TlCr5Se8 (C2/m): calculated and measured properties

Volume
- calculated, DFT (r2SCAN): 21.74 Å³/atom
- calculated, PBE+U: 22.75 Å³/atom
- calculated, r²SCANh: 21.78 Å³/atom
- calculated, AM05: 19.82 Å³/atom
- calculated, PBE0: 21.82 Å³/atom
- calculated, revPBE: 22.51 Å³/atom
- calculated, hybrid DFT (HSE06): 21.85 Å³/atom
- calculated, optB86b-vdW: 20.42 Å³/atom
- calculated, DFT (LDA): 18.4 Å³/atom
- calculated, B3LYP: 23.16 Å³/atom
- calculated, rev-vdW-DF2: 20.45 Å³/atom
- calculated, DFT-PBE: 21.26 Å³/atom
- calculated, DFT-PBEsol: 19.54 Å³/atom
- calculated, SCAN: 21.52 Å³/atom
- experiment: 20.76 Å³/atom (diffraction)